We ran GGA-PBEsol on orthorhombic ordered In0.4Ga0.6P0.4As0.6 [Imm2, no. 44] (-2% biaxial strain in the (001) plane) and found that its calculated band gap Eg is 0.32 eV.
We ran revPBE0 on monoclinic vanadium diarsenide [C2/m, no. 12] (remark: doubtful) and found that its calculated band gap Eg is 0.26 eV.
When orthorhombic Sr3PdAs4 [Immm, no. 71] (+2.4% biaxial strain in the (001) plane) is calculated with GGA-PBEsol, the calculated band gap Eg is 0.00 eV.
We ran DD-RSH-CAM on KZrNO5 [C2/c] and found that its calculated band gap Eg is 6.25 eV.
We ran vdW-DF3-opt1 on ZnSnP2 [P-4m2] and found that its calculated band gap Eg is 0.45 eV. In experiments on ZnSnP2 (I-42d), the band gap is 1.66 eV (298 K, direct).
We ran BEEF-vdW on orthorhombic ordered Hg0.4Mg0.6S0.4Te0.6 [Imm2, no. 44] and found that its calculated band gap Eg is 0.34 eV.
When rhombohedral magnesium gallium selenide [R-3m, no. 166] is calculated with HSE06+D3(BJ), the calculated band gap Eg is 1.31 eV. In experiments on MgGa2Se4 (R-3m), the band gap is 2.2 eV (290 K, optical absorption).
We ran r²SCAN+SOC on monoclinic ordered Y2Hf0.5Zr0.5N3 [C2/m, no. 12] (-1.2% biaxial strain in the (001) plane) and found that its calculated band gap Eg is 0.00 eV.
When rhombohedral aluminum monoselenide [R3m, no. 160] is calculated with HSE06+D3(BJ), the calculated band gap Eg is 1.89 eV.
When trigonal NiCuAs2 [P-3m1, no. 164] is calculated with HSE, the calculated band gap Eg is 0.00 eV.
When tetragonal CaMg2Ag2 [I4/mmm, no. 139] (+1% biaxial strain in the (100) plane) is calculated with HSE, the calculated band gap Eg is 0.00 eV.
We ran HSE on GeZr3C3Sn [Amm2] (on the lattice of GeTa3C3Sn) and found that its calculated band gap Eg is 0.00 eV.
We ran HSE on monoclinic ordered Cu2Sn0.5Si0.5S3 [Cm, no. 8] (-1.2% biaxial strain in the (001) plane) and found that its calculated band gap Eg is 1.51 eV. In the lab, unstrained Cu2Sn0.5Si0.5S3 (alloy, Cc) shows a band gap of 1.4 eV.
When ecandrewsite (zinc metatitanate) is calculated with MS-B86bl, the calculated band gap Eg is 3.31 eV. Experiment gives it a band gap of 3.1 eV.
We ran HSE on ThCr2Si2-type SrRh2As2 (+1.2% uniaxial strain along [001]) and found that its calculated band gap Eg is 0.00 eV.
When orthorhombic VZr2TiN4 [Cmmm, no. 65] (on the lattice of HfZr2TiN4) is calculated with DFT-LDA, the calculated band gap Eg is 0.00 eV.
We ran GGA-PBEsol on rhombohedral Cs5CuAs2 [R-3m, no. 166] and found that its calculated band gap Eg is 0.77 eV.
We ran N12-SX on rhombohedral ordered In0.75Ga0.25Se0.5S0.5 [R3m, no. 160] (+1% biaxial strain in the (0001) plane) and found that its calculated band gap Eg is 1.39 eV.
We ran HSE03 on cubic ZnPd2Cu [Fm-3m, no. 225] (-0.8% biaxial strain in the (110) plane) and found that its calculated band gap Eg is 0.00 eV.
When monoclinic Cd2Zn4SOTe4 [C2, no. 5] is calculated with HSE, the calculated band gap Eg is 0.97 eV.
We ran LAK on rhombohedral CaMgBiCl [R-3m, no. 166] and found that its calculated band gap Eg is 1.55 eV.
We ran N12-SX on rhombohedral ordered ZnSn0.5Si0.5O3 [R3, no. 146] and found that its calculated band gap Eg is 4.24 eV.
We ran vdW-DF3-opt1 on trigonal ScLaPt2Al2 [P-3m1, no. 164] (at 4 GPa) and found that its calculated band gap Eg is 0.00 eV.
When tetragonal Cu3AlS4 [I-42m, no. 121] (+2.25% uniaxial strain along [001]) is calculated with r²SCAN, the calculated band gap Eg is 0.00 eV.
We ran PBEsol+DMFT on trigonal WRuAl [P3112, no. 151] and found that its calculated band gap Eg is 0.00 eV.
When trigonal MgLaPt2Al2 [P-3m1, no. 164] is calculated with rev-vdW-DF2, the calculated band gap Eg is 0.00 eV.
We ran TM on tetragonal ScRh2Ge2 [I4/mmm, no. 139] and found that its calculated band gap Eg is 0.00 eV.
We ran mBEEF on Cs3AuI2 [I4/mmm] and found that its calculated band gap Eg is 3.30 eV.
When chalcopyrite GaP0.5As0.5 is calculated with GW (G₀W₀@HSE06), the calculated band gap Eg is 2.25 eV. When GaP0.5As0.5 (alloy, F-43m) is measured, the band gap is 2.0 eV (300 K).
When cubic ordered Ti0.5Hf0.5Zn2 [F-43m, no. 216] (on the lattice of TiNbZn4) is calculated with PBEsol+DMFT, the calculated band gap Eg is 0.00 eV.
We ran HSE on rhombohedral Lu2C3N6 [R-3c, no. 167] (+1.6% uniaxial strain along [1-100]) and found that its calculated band gap Eg is 5.39 eV.
When TlPS3 [Immm] (on the lattice of CsPS3) is calculated with HSE, the calculated band gap Eg is 2.94 eV.